DFT results

- C16H8N2 [#2], at 1 GPa: PET-OMat-S+D3(BJ) (machine-learned potential) volume 9.5 Å³ per atom [experiment: C16H8N2 (P-1) at ambient pressure: volume = 10.40 Å³/atom (293 K, diffraction)]
- GaAl3P2Sb2 [Cm]: PBEsol volume 24.4 Å³ per atom
- Zn2NiMn [#139], at 3 GPa: PBEsol volume 12.0 Å³ per atom
- Pd2FeMn3 [#123]: MACE-MPA-0 (machine-learned potential) volume 14.0 Å³ per atom